Calculated properties

Mg₂RhGe (F4̄3m); r²SCAN; energy of formation: -0.3 eV/atom
Cs₆K₃AlSb₄ (P6₃/mmc); r2SCAN+rVV10; energy of formation: -0.6 eV/atom
CoCu (P3m1); r²SCAN; energy of formation: 0.0 eV/atom
Ni3Si2 (Cmcm); r²SCAN; energy of formation: -0.5 eV/atom; vs expt.: Ni3Si2 (Cmc21): formation enthalpy -228 kJ/mol (thermochemical value of Oelsen and Samson-Himmelstjerna)
CaReB₄ (Pbam); r²SCAN; energy of formation: -0.4 eV/atom
HfTaSe₄ (C2/m); r²SCAN; energy of formation: -1.2 eV/atom
SrMgAg₂ (Pnma); r2SCAN+rVV10; energy of formation: -0.2 eV/atom
Sm₈Pd₇Sb₁₇ (I4̄m2), no spin; r²SCAN; energy of formation: -0.9 eV/atom
Ta₃B₂ (P4/mbm); r²SCAN; energy of formation: -0.7 eV/atom
Na₂In₂GeSe₆ (Cc); r2SCAN+rVV10; energy of formation: -0.8 eV/atom
Sc₂ZrO (Cmmm); r2SCAN+rVV10; energy of formation: -1.6 eV/atom
La₂WN₃ (C2/m); r²SCAN; energy of formation: -1.3 eV/atom